Simulation summary

Q: What does DFT-PBEsol give for Ti3GeN4O2 (space group P1)?
A: The V/N is 15.9 Å³ per atom.

Q: What does revPBE give for the (111) surface of Co (space group Fm-3m) (4.0 Å film)?
A: The density of states N(E) averaged over approximately E_F ± 0.2 eV is 0.740 states/eV per atom, the spin polarisation of the electronic states near the Fermi level is -58.30 % and the largest local magnetic moment (spin contribution) is 1.679 Bohr magnetons.

Task: estimate the TPSS result for Hf substituting for Ti in TiNi2In (space group Fm-3m) (25% Hf).
Answer: density of states N(E) averaged over approximately E_F ± 0.4 eV 0.753 states/eV per atom

Task: estimate the DFT-PBEsol result for a (101) slab of tetragonal BaFe₂P₂ (space group I4/mmm, no. 139) (14.5-Å-thick slab) (remark: doubtful).
Answer: surface energy 1.64 J m⁻²

Task: estimate the DFT-r2SCAN result for C substituting for N in zinc-blende GaN (space group F-43m) (1 in 16).
Answer: calculated maximum gap around the Fermi energy 1.781 eV and calculated E_LUMO − E_HOMO 0.000 eV
Measurements on undoped GaN (zincblende, F-43m) find a band gap of 3.3 eV (low temperature).

Task: estimate the DFT-HSE06 result for Sc_Hf (site 2 of 2) in tetragonal Hf₃ZrO₈ (space group P4̄2m, no. 111) (1 of 6 replaced) (remark: doubtful).
Answer: total magnetization of the cell 1 Bohr magnetons

Q: What does HSE06@PBE give for a (112̄0) slab of trigonal MgZn₂O₃ (space group P3m1, no. 156) (9.6-Å-thick slab)?
A: The valence band maximum below the vacuum level is 7.07 eV.

Q: What does revPBE give for orthorhombic Na₄Ag₂SbAs (space group Amm2, no. 38)?
A: The calculated E_gap is 0.70 eV.

Q: What does DFT (LDA) give for Sb_Al[0] in tetragonal InAlSb₂ (space group P4̄m2, no. 115) (32-atom cell, μ_i = μ_i(pure element)) (remark: doubtful: it includes the strain energy of another functional's geometry)?
A: The defect formation enthalpy ΔH_f is 1.55 eV.

Q: What does HSE06@PBE give for Pb6S5Se (space group P-3m1)?
A: The calculated minimum direct band gap is 0.831 eV.

Q: What does DFT-r2SCAN give for rhombohedral MgZn₃SnSiO₈ (space group R3m, no. 160)?
A: The mass density is 5.558 g/cm³, the average nearest-neighbor distance is 1.873 Å, the length of lattice vector a is 5.923 Å, the unit-cell edge length c is 14.61 Å, the mean bond length at the Mg site for 6-fold coordination is 2.091 Å and the mean bond length at the Zn site for 6-fold coordination is 2.111 Å.

Task: estimate the AM05 result for B1 sodium fluoride.
Answer: V/N 13.0 Å³ per atom
Experimentally, NaF (Fm-3m) has a volume of 12.49 Å³/atom (341 K, diffraction).

Q: What does DFT (LDA) give for V_Ir[0] (site 2 of 2) in a sheet of BiIr₂NbS₈ (36-atom supercell)?
A: The electron affinity is 5.78 eV.

Q: What does HSE06@PBE give for a (010) slab of orthorhombic digold trioxide (space group Fdd2, no. 43) (6.4-Å-thick slab)?
A: The electron affinity is 6.33 eV.

Task: estimate the PBE+D3(BJ) result for a two-dimensional crystal of CdI2-type magnesium dibromide (1-layer).
Answer: valence band maximum below the vacuum level 7.33 eV

Q: What does DFT-PBEsol give for V_Zn[0] in rhombohedral MgZnSe₂ (space group R3m, no. 160) (28-atom cell, μ_i = μ_i(pure element))?
A: The defect formation enthalpy ΔH_f is 3.74 eV.